Simulation summary

We ran HSE06 hybrid DFT on Ga$_2$InP$_3$ in C2/m and found that its calculated smallest direct gap is 1.521 eV. We ran DFT (PBEsol) on the (100) surface of RbAuS2 in P4/mbm (15.3 Å film) and found that its electron affinity is 4.41 eV. When W substituting for In (W$_\text{In}$) in thortveitite-type indium disilicate (on 1 of 6 sublattice sites) is calculated with HSE06 hybrid DFT, the substitution energy is 1.87 eV. We ran r2SCAN meta-GGA on the Zn$_2$AuY$_3$(110) surface in P4/mmm (slab thickness = 10.0 Å) and found that its work function is 3.54 eV. We ran BEEF-vdW on TiIrGe in Pnma and found that its density of states within about 0.4 eV of the Fermi level is 0.694 states/eV per atom. We ran HSE06 hybrid DFT on the Zn$_4$HgSTe$_4$(11$\bar{2}$0) surface in R3m (slab thickness = 6.4 Å) and found that its electron affinity is 3.47 eV. When the Mg$_3$Ca(10$\bar{1}$1) surface in P6$_3$/mmc (slab thickness = 11.8 Å) is calculated with optB88-vdW, the density of states within about 0.2 eV of the Fermi level is 0.603 states/eV per atom. We ran DFT (PBEsol) on a (001) film of ZrMgN$_2$ (film thickness ca. 11 Å, Miller–Bravais indices {11-20} in the hexagonal parent, Ca substitution at the outermost Mg positions) and found that its ionization energy is 3.07 eV. In the lab, YB6 (Pm-3m) shows a = 4.1 Å (single crystal, X-ray diffraction). When yttrium hexaboride in Pm$\bar{3}$m is calculated with DFT (PBEsol), the lattice constant a is 4.076 Å. We ran r²SCAN-L on the neutral Mo vacancy (V$_\text{Mo}$) (site 1 of 3) in AlIrRuMo$_5$ in Pmm2 (vs. pure elements, 32 atoms/cell) (remark: doubtful: it includes the strain energy of another functional's geometry) and found that its defect formation energy is 2.54 eV. We ran PBEsol+DMFT on Al$_{12}$PtIrCo$_2$ in Pm and found that its largest lasting moment of a d shell in the paramagnet is 0.573 μB, its largest instantaneous moment of a d shell is 1.526 μB and its mass enhancement of the quasiparticles is 1.527. When the (010) surface of NaBH3 in P-1 (12.7 Å film) is calculated with r²SCAN+D3(BJ), the electron affinity is 0.37 eV.